[r2SCAN] YbIrIn5 [P4/mmm]: volume = 22.9 Å³/atom; vs experiment: volume 22.57 Å³/atom (diffraction)
[r2SCAN+rVV10] Cs2AuOBr [C222_1, orthorhombic]: volume = 31.3 Å³/atom
[r2SCAN+rVV10] NaMgAs [P4/nmm, tetragonal]: volume = 22.6 Å³/atom; vs experiment: volume 23.26 Å³/atom (diffraction)
[r2SCAN+D4] PNH3Cl3 [P2_1/m, monoclinic], NM calculation: volume = 18.1 Å³/atom
[HSE06+D3] Cu2PdI4 [P-1, triclinic], NM calculation: volume = 27.8 Å³/atom
[r2SCAN] CaRhBi [P-62m, hexagonal]: volume = 22.7 Å³/atom
[r2SCAN] ScTa4N5 [R-3m, rhombohedral]: volume = 10.6 Å³/atom
[PBE] LiGdSn2 [Cmcm, orthorhombic]: volume = 24.1 Å³/atom
[r2SCAN+rVV10] LuHgF3 [Pm-3m, cubic]: volume = 16.5 Å³/atom
[r2SCAN+rVV10] CsCdAs [P6_3/mmc, hexagonal]: volume = 34.3 Å³/atom
[r2SCAN] PrFeCo4 [Cmmm, orthorhombic]: volume = 14.8 Å³/atom
[HSE06] Cu2SiSe3 [Cmc21]: volume = 21.1 Å³/atom
[r2SCAN+U] NiVF8 [Pc, monoclinic]: volume = 12.5 Å³/atom
[HSEsol] CsKHg2Cl6 [I422, tetragonal]: volume = 29.7 Å³/atom
[r2SCAN] Ba2TiO4 [Ama2, orthorhombic]: volume = 18.3 Å³/atom; vs experiment: Ba2TiO4 (P21/c): volume 17.65 Å³/atom (diffraction)
[r2SCAN] Rb2MnBr4 [I4/mmm, tetragonal]: volume = 34.7 Å³/atom